Calculated properties

tetragonal Hf1 O4 W1 (P4/mmm), -1.5% uniaxial strain along [001] / DFT-PBEsol / density of states within about 0.2 eV of the Fermi level: 0.612 states/eV per atom / energy relative to the unstrained cell: 3.863 meV/atom / uniaxial stress, positive in tension: -8.067 GPa
In4Ga3BN8 (Pm) / PET-OMat-S (machine-learned potential) / formation energy: -0.13 eV per atom
CdZnSSe (P3m1), +2% biaxial strain in the (0001) plane, other dimensions held / PBEsol+U / calculated smallest direct gap: 0.664 eV; vs expt.: Cd0.5Zn0.5S0.5Se0.5 (wurtzite, P63mc): band gap = 2.45 eV (film, 300 K, optical transmission)
monoclinic Hf1 O4 Zr1 (Pc), -1.6% biaxial strain in the (001) plane / HSE06@PBE / calculated band gap: 6.09 eV
Ti2Ta2NbCo5 (P4/mmm), +3% biaxial strain in the (110) plane, other dimensions held / vdW-DF / density of states within about 0.2 eV of the Fermi level: 1.367 states/eV per atom / mean in-plane stress, positive in tension: 10.29 GPa
rhombohedral Bi1 Ge1 Sb1 Se4 (R3m) / LDA (VWN) / density of states within about 0.2 eV of the Fermi level: 0.390 states/eV per atom
monoclinic Al1 La1 S8 Ta2 (Cm) / PET-OMat-S (machine-learned potential) (remark: without LO-TO splitting) / highest zone-center phonon: 476 cm⁻¹
Li2Fe2PAs (P4mm), spins alternating (100) planes / LAK (remark: doubtful: it includes the strain energy of another functional's geometry) / energy relative to the ferromagnetic start: -160.8 meV per Fe atom
SiC3 (R3m), +1.5% biaxial strain in the (0001) plane / PBE0@PBE / calculated band gap: 3.20 eV
hexagonal Ni1 Pd1 (P6̄m2) / LDA (VWN) / density of states within about 0.2 eV of the Fermi level: 1.951 states/eV per atom / mean Fermi velocity: 2.033 10⁵ m/s / spin polarisation near the Fermi level: -80.76 % / largest spin moment on one atom: 0.809 μB
trigonal La1 Lu1 O6 Y2 (P3m1) / DFT-PBE / volume: 14.2 Å³ per atom
cubic As3 Ba4 (I4̄3d), -3% uniaxial strain along [001] / DFT-PBEsol / volume: 33.4 Å³ per atom
Ga1 Se1, 2D sheet, -1% uniaxial strain along a shortest lattice vector / DFT-PBE / lowest optical phonon at the zone centre (negative if imaginary): 53.50 cm⁻¹
rhombohedral Au2 In3 Pd1 (R3m), at 4 GPa / RPBE / density of states within about 0.2 eV of the Fermi level: 0.374 states/eV per atom
orthorhombic Fe1 Mn1 Ni1 Pd1 (Pmm2) / DFT-PBEsol / density of states within about 0.2 eV of the Fermi level: 0.888 states/eV per atom / mean Fermi velocity: 3.051 10⁵ m/s / spin polarisation near the Fermi level: -41.81 % / largest spin moment on one atom: 3.248 μB
ZrPtSe4 (P-3m1) / PBE+D3(BJ) / volume: 22.2 Å³ per atom